DFT-r2SCAN gives Ti2ZrBa3O9 (Pmm2) (uniaxial strain ε = +1% along [001]) (remark: doubtful) a hole mass (harmonic mean over directions) of 1.371 m_e. DFT-PBE gives body-centered cubic iridium a density of 21.12 g/cm³, a mean distance to the nearest neighbour of 2.698 Å, a lattice constant a of 3.115 Å and a shortest distance from Ir to another atom of 2.698 Å. Experiment gives Ir (fcc, Fm-3m) a density of 22.42 g/cm³ (293 K). DFT-PBE gives CaCNi3 (Pm-3m) a lowest optical phonon at the zone centre (negative if imaginary) of 80.08 cm⁻¹. DFT-PBEsol gives chalcopyrite cadmium tin arsenide (I-42d) an elastic constant C44 of 32.33 GPa, a Poisson's ratio (Hill average) of 0.311, a longitudinal speed of sound in a polycrystal of 3.917 km/s, a transverse speed of sound in a polycrystal of 2.053 km/s and an elastic Debye temperature of 225.1 K. When CdSnAs2 (I-42d) is measured, the transverse speed of sound is 2.06 km/s and the Debye temperature is 223 K (from elastic constants). HSE06@PBE predicts that alpha-gallium oxide (R-3c) (uniaxial strain ε = +2% along [0001]) has a computed smallest direct gap of 4.445 eV. Experiment gives unstrained Ga2O3 (α (corundum), R-3c) a smallest direct gap of 5.3 eV. DFT-PBEsol predicts that NaAsNF (R3m) has an electron effective mass of 0.59 electron masses. vdW-DF-cx predicts that ordered In0.5Ga0.5Se (P4/mmm) has a lowest optical phonon at the zone centre (negative if imaginary) of 50.18 cm⁻¹. r²SCAN+D4 predicts that Li5BiO (F-43m) has an electron effective mass of 0.07 electron masses. PBE+D3(BJ) predicts that Sb2S3 (C2/m) has a computed band gap of 0.78 eV. When Sb2S3 (antimonite, Pnma) is measured, the band gap is 1.7 eV. DFT-r2SCAN gives CO2 (carbon dioxide) (P3121) a computed smallest direct gap of 7.213 eV. GFN1-xTB (tight binding) predicts that SnSi7 (R3m) (on the lattice of GeSi7) (remark: doubtful: the gap is so narrow that the bands may be crossed or inverted) has a computed smallest direct gap of 0.625 eV. DFT-PBEsol gives HfZrTi2O8 (C222) (+3.6% uniaxial strain along [001]) a longest distance from Zr to its first shell of neighbours of 2.149 Å and a mean transverse strain of -1.469 %. DFT-PBE gives Y5Co15C4 (P4/mmm) a formation energy of -0.12 eV per atom. DFT-PBE gives a sheet of ZnGe2O3 an ionization energy of 4.83 eV. DFT-PBEsol predicts that Ge3Si5 (Cm) has a formation energy of 0.01 eV per atom. PET-MAD-S 1.6 (machine-learned potential) gives AlGa3In2Sb6 (P3m1) a volume of 31.0 Å³ per atom. PBE0@PBE predicts that ordered Ga0.75Al0.25N (P-43m) has a computed band gap of 4.31 eV. Experiment gives Ga0.75Al0.25N (alloy, P63mc) a band gap of 3.95 eV (film, 106 nm, 300 K, spectroscopic ellipsometry). DFT-PBEsol predicts that In5Cl9 (R-3c) (under an applied pressure of 6 GPa) has a volume of 22.3 Å³ per atom. Experiment gives In5Cl9 (R-3c) at ambient pressure a volume of 28.01 Å³/atom (diffraction). GFN1-xTB (tight binding) gives alpha-silicon nitride a computed smallest direct gap of 4.817 eV. In experiments on Si3N4 (P31c), the optical gap is 5.6 eV (powder, diffuse reflectance edge). HSE06@PBE gives NbTaO5 (Pmn21) ((001) in-plane biaxial strain of -3%) a computed smallest direct gap of 4.493 eV. DFT-PBE gives AgCuGeSe3 (Cm) a formation energy of -0.22 eV per atom. DFT-PBE predicts that CuCoSi2 (Pmn21) ((100) in-plane biaxial strain of -1.5%) (remark: doubtful) has a mean in-plane stress, positive in tension of -2.103 GPa. PBE+D3(BJ) predicts that ordered TiCl1.5I1.5 (Amm2) (uniaxially strained by +1% along [100], zero transverse strain) (remark: doubtful) has a density of states within about 0.2 eV of the Fermi level of 0.560 states/eV per atom and a spin polarisation near the Fermi level of 46.19 %. rev-vdW-DF2 gives WTaS4 (P-6m2) ((0001) in-plane biaxial strain of +1.5%) a volume of 19.2 Å³ per atom. DFT (LDA) predicts that L12 PdNi3 (Pm-3m) has a density of states within about 0.2 eV of the Fermi level of 1.625 states/eV per atom, a spin polarisation near the Fermi level of -75.75 % and a largest spin moment on one atom of 0.647 μB. PET-OMAD-S (machine-learned potential) predicts that Al2Ru4NbTi (P4/mmm) has a bulk modulus of 215 GPa. DFT-PBE predicts that SnPbSeTe (P4/mmm) (ε_biax = +3% in the (001) plane, all other strains zero) has an energy relative to the unstrained cell of 18.13 meV/atom and a mean in-plane stress, positive in tension of 2.903 GPa. DFT-PBE predicts that InTiLa2O6 (R-3) (remark: doubtful: the gap is so narrow that the bands may be crossed or inverted) has a computed band gap of 0.14 eV. DFT-PBEsol gives B4 magnesium oxide (ε_biax = +3% in the (11-20) plane, all other strains zero) a lowest optical phonon at the zone centre (negative if imaginary) of 183.2 cm⁻¹ and a mean electronic relative permittivity of 3.060. Experiment gives unstrained MgO (Fm-3m) an electronic permittivity of 3.01. DFT (LDA) gives omega-phase titanium a density of states within about 0.2 eV of the Fermi level of 0.975 states/eV per atom. PBE0 predicts that ordered Ge0.25Si0.75 (P3m1) has a computed band gap of 1.63 eV. r²SCAN+D3(BJ) gives PdPtTe2S2 (Pm) ((001) in-plane biaxial strain of +0.8%) a density of states within about 0.2 eV of the Fermi level of 0.322 states/eV per atom, an energy relative to the unstrained cell of 8.031 meV/atom and a mean in-plane stress, positive in tension of 0.844 GPa.